Formula	Symmetry	System	Functional	Remark	Maximum zone-center phonon frequency (no LO-TO splitting) [cm⁻¹]	lab value
ZrVC2	P4/mmm, tetragonal	-	PBEsol	without LO-TO splitting	738	-
fluorite-type cobalt disilicide	Fm-3m, cubic	-1.6% (110) biaxial strain	PET-MAD-S 1.6 (machine-learned potential)	without LO-TO splitting	341	-
Na2LiS3	Amm2	-	PBEsol	without LO-TO splitting	459	-
In3GaSe4	P3m1	-	PBE+D3(BJ)	without LO-TO splitting	257	-
La2WO6	I-42m, tetragonal	-	PET-OMAD-S (machine-learned potential)	without LO-TO splitting	943	-
zinc-blende AlAs	F-43m	-1% biaxial strain in the (001) plane	GFN1-xTB (tight binding)	without LO-TO splitting	344	unstrained AlAs (zinc blende, F-43m): highest zone-centre phonon 363 cm⁻¹ (Raman)
Rb5Cl4I	P4/mmm, tetragonal	in the Cs5Cl4I lattice	PBE	without LO-TO splitting	133	-
Cu2HgPbTe4	I-42m	-	PET-MAD-S 1.6 (machine-learned potential)	without LO-TO splitting	169	-